Computed values

When hcp Co in P63/mmc is calculated with GGA-PBEsol, the lattice constant a is 2.457 Å and the cell parameter along the c axis is 3.968 Å. As measured, it has a = 2.507, c = 4.069 Å (α, hP2, 298 K). We ran PBE0 on beta-Mo<sub>2</sub>N and found that its lattice constant a is 4.221 Å and its cell parameter along the c axis is 7.889 Å. Measurements on it find a = 4.204 Å (β, tetragonal). When In<sub>2</sub>Li<sub>2</sub>Se<sub>6</sub>Si in No. 9 is calculated with rVV10, the lattice constant a is 12.853 Å, the unit-cell edge length b is 7.416 Å, the cell parameter along the c axis is 12.823 Å and the ∠(a, c) is 110.28 deg. In experiments on it, a = 12.621, b = 7.379, c = 12.58 Å (single crystal, 296 K, single-crystal diffraction, on the paper's own axes). When B6O in R-3m is calculated with DFT-LDA, the lattice constant a is 5.325 Å and the cell parameter along the c axis is 12.147 Å. In experiments on it, a = 5.374, c = 12.331 Å (diffraction). We ran vdW-DF3-opt2 on TiBr4 in Pa-3 and found that its lattice constant a is 11.025 Å. In the lab, it shows a = 11.27 Å (D1_1 (SnI4 type), diffraction). When tetragonal LaOCl in P4/nmm is calculated with vdW-DF3-opt2, the lattice constant a is 4.090 Å and the cell parameter along the c axis is 6.887 Å. In the lab, it shows a = 4.109, c = 6.865 Å (PbFCl type). We ran AM05 on half-Heusler BiLaPd and found that its lattice constant a is 6.846 Å. Experimentally, it has a = 6.82 Å. When BiO<sub>8</sub>Se<sub>2</sub>V in No. 14 is calculated with r²SCAN, the lattice constant a is 6.836 Å, the unit-cell edge length b is 7.130 Å, the cell parameter along the c axis is 27.323 Å and the ∠(a, c) is 90.32 deg. When DyNiSb in F-43m is calculated with GGA-PBE, the lattice constant a is 6.355 Å. Measurements on DyNiSb (F-43m) find a = 6.298 Å (powder). When pyrophanite (MnO<sub>3</sub>Ti) is calculated with rVV10, the lattice constant a is 5.155 Å and the cell parameter along the c axis is 14.321 Å. In experiments on it, a = 5.137 Å (ilmenite, 298 K). When Al<sub>20</sub>LaTi<sub>2</sub> in No. 227 is calculated with PBE0, the lattice constant a is 14.667 Å. Experiment gives it a = 14.771 Å (298 K, diffraction). We ran HSE on CHf<sub>2</sub>In MAX phase and found that its lattice constant a is 3.317 Å and its cell parameter along the c axis is 14.818 Å. As measured, CHf2In (P63/mmc) has a = 3.3, c = 14.73 Å (MAX phase). When CuLaOSe in No. 129 is calculated with rev-vdW-DF2, the lattice constant a is 4.055 Å and the cell parameter along the c axis is 8.715 Å. In the lab, it shows a = 4.067, c = 8.797 Å (powder, X-ray diffraction). We ran optB86b-vdW on La3Ni in Pnma and found that its lattice constant a is 7.081 Å, its unit-cell edge length b is 10.084 Å and its cell parameter along the c axis is 6.519 Å. We ran r²SCANh on Na<sub>6</sub>OS<sub>8</sub>Si<sub>3</sub> in No. 14 and found that its lattice constant a is 6.793 Å, its unit-cell edge length b is 14.309 Å, its cell parameter along the c axis is 17.470 Å and its ∠(a, c) is 112.18 deg. When B<sub>2</sub>Bi<sub>2</sub>O<sub>7</sub>Zn in No. 32 is calculated with r²SCANh, the lattice constant a is 10.810 Å, the unit-cell edge length b is 10.998 Å and the cell parameter along the c axis is 4.888 Å. In the lab, B2Bi2O7Zn (Pba2) shows a = 10.823, b = 11.016, c = 4.884 Å (293 K, diffraction, on the paper's own axes). When As<sub>2</sub>Fe<sub>2</sub>Sr in No. 139 is calculated with r²SCAN, the lattice constant a is 3.973 Å and the cell parameter along the c axis is 12.663 Å. In experiments on As2Fe2Sr (I4/mmm), a = 3.929, c = 12.317 Å (ThCr2Si2 type, single crystal, 250 K, single-crystal x-ray diffraction). We ran vdW-DF3-opt2 on cubic KNbO<sub>3</sub> and found that its lattice constant a is 4.001 Å. Measurements on it find a = 4.02 Å (perovskite, cubic perovskite cell). When Ga<sub>3</sub>Rh in No. 136 is calculated with r²SCAN-L, the lattice constant a is 6.540 Å and the cell parameter along the c axis is 6.733 Å. In experiments on it, a = 6.481, c = 6.527 Å (powder XRD). We ran GGA-PBE on zinc-blende CdTe in No. 216 and found that its lattice constant a is 6.617 Å. In the lab, it shows a = 6.481 Å. We ran r²SCAN+D4 on rock-salt AsDy and found that its lattice constant a is 5.785 Å. Experiment gives it a = 5.78 Å (NaCl type). We ran RPBE on orthopyroxene GeMnO<sub>3</sub> and found that its lattice constant a is 5.624 Å, its unit-cell edge length b is 19.757 Å and its cell parameter along the c axis is 9.644 Å. When GeMnO3 (Pbca) is measured, a = 5.477, b = 19.267, c = 9.248 Å (diffraction, on the paper's own axes). When WCl4 in C2/m is calculated with r²SCAN0, the lattice constant a is 12.259 Å, the unit-cell edge length b is 6.427 Å, the cell parameter along the c axis is 8.292 Å and the ∠(a, c) is 130.55 deg. Measurements on it find a = 11.782, b = 6.475, c = 8.062 Å (single crystal, single-crystal X-ray diffraction, on the paper's own axes). When KO<sub>6</sub>Os<sub>2</sub> in No. 227 is calculated with AM05, the lattice constant a is 10.107 Å. Experiment gives KO6Os2 (Fd-3m) a = 10.09 Å (beta-pyrochlore). We ran GGA-PBE on CaF2 in Fm-3m and found that its lattice constant a is 5.505 Å. Experiment gives CaF2 (Fm-3m) a = 5.463 Å. We ran r²SCAN+D4 on double perovskite La<sub>2</sub>MgO<sub>6</sub>Ti and found that its lattice constant a is 5.547 Å, its unit-cell edge length b is 5.572 Å, its cell parameter along the c axis is 9.601 Å and its ∠(a, c) is 125.21 deg. In experiments on it, a = 5.564 Å (powder XRD, on the paper's own axes). When elpasolite Cl<sub>6</sub>Cs<sub>2</sub>FeNa is calculated with optB88-vdW, the lattice constant a is 10.312 Å. Measurements on it find a = 10.278 Å (30 K, neutron powder diffraction). When Er2CdS4 in Fd-3m is calculated with B3LYP, the lattice constant a is 11.306 Å. In the lab, it shows a = 11.1 Å (spinel). When Bi<sub>4</sub>Pb<sub>7</sub>Se<sub>13</sub> in No. 12 is calculated with r²SCAN, the lattice constant a is 14.204 Å, the unit-cell edge length b is 4.255 Å, the cell parameter along the c axis is 23.872 Å and the ∠(a, c) is 96.78 deg. When it is measured, a = 13.991, b = 4.262, c = 23.432 Å (300 K, on the paper's own axes). We ran r²SCAN+D4 on ilmenite FeO<sub>3</sub>Ti and found that its lattice constant a is 5.084 Å and its cell parameter along the c axis is 13.729 Å. In experiments on it, a = 5.09, c = 14.07 Å (ilmenite). We ran r²SCAN on rhombohedral Sb<sub>2</sub>Te<sub>3</sub> and found that its lattice constant a is 4.305 Å and its cell parameter along the c axis is 31.958 Å. In experiments on it, a = 4.265, c = 30.444 Å (powder X-ray diffraction). We ran B3LYP on RbAg2SbS4 in P3221 and found that its lattice constant a is 6.840 Å and its cell parameter along the c axis is 17.208 Å. When it is measured, a = 6.63, c = 16.7 Å (diffraction).